{"compound": "ordered Ga0.5In0.5P0.25As0.75", "space_group": "Cm", "method": "PBEsol", "V/N [Å3/atom]": 24.7}
{"compound": "TaTlS3", "space_group": "Pnma", "method": "r²SCAN", "V/N [Å3/atom]": 23.8, "experiment": "volume = 22.97 Å³/atom (diffraction)"}
{"compound": "copper bismuth oxide (Bi2CuO4)", "space_group": "I4/mmm", "method": "MACE-MPA-0 (machine-learned potential)", "V/N [Å3/atom]": 14.2, "experiment": "Bi2CuO4 (P4/ncc): volume = 14.96 Å³/atom (2 K, diffraction)"}
{"compound": "ordered Ba0.5Sr0.5TiO3", "space_group": "P4/mmm", "method": "PBE", "V/N [Å3/atom]": 12.7}